Calculated properties

spinel Rh₂NiS₄ / r2SCAN / cell volume per atom: 16.1 A^3/atom
tetragonal TiHf₄N₅ (I4/m, no. 87) / r²SCAN+D3(BJ) / cell volume per atom: 11.1 A^3/atom
D03 Ta₃W / optB88-vdW / cell volume per atom: 17.5 A^3/atom
monoclinic AlGaSbP (Pm, no. 6) / PBEsol / cell volume per atom: 24.3 A^3/atom
triclinic Zn₃CdS₃Se (P1, no. 1) / MACE-MPA-0 (machine-learned potential) / cell volume per atom: 22.6 A^3/atom
monoclinic Mg₅SrSe₆ (C2/m, no. 12) / HSE06 / cell volume per atom: 22.1 A^3/atom
monoclinic Zn₂CdCa (P2₁/m, no. 11) / MACE-MPA-0 (machine-learned potential) / cell volume per atom: 21.5 A^3/atom
tetra-auricupride (CuAu) / r2SCAN / cell volume per atom: 14.5 A^3/atom; vs lab value: volume = 14.39 Å³/atom (diffraction)
tetragonal AgCs₂Cl₇ (I4/mmm, no. 139) / PET-OMat-S (machine-learned potential) / cell volume per atom: 33.5 A^3/atom
Cs2AgPbBrCl5 (I4) / PBEsol / cell volume per atom: 30.5 A^3/atom
tetragonal Ga₂NbTa₂ (P4/mbm, no. 127) / PBEsol / cell volume per atom: 16.3 A^3/atom
tetragonal NiPO₄ (I4₁md, no. 109) / PET-OMat-S (machine-learned potential) / cell volume per atom: 9.1 A^3/atom
orthorhombic Ga₄S₄TeSe (Imm2, no. 44) / r2SCAN / cell volume per atom: 25.5 A^3/atom
NiWP2 (P63/mmc) / PBEsol / cell volume per atom: 13.2 A^3/atom
Mn4Al4SiGe3 (I4mm) / PBEsol / cell volume per atom: 14.2 A^3/atom
Y2Ni8SiGe (Immm) / SG4 / cell volume per atom: 13.4 A^3/atom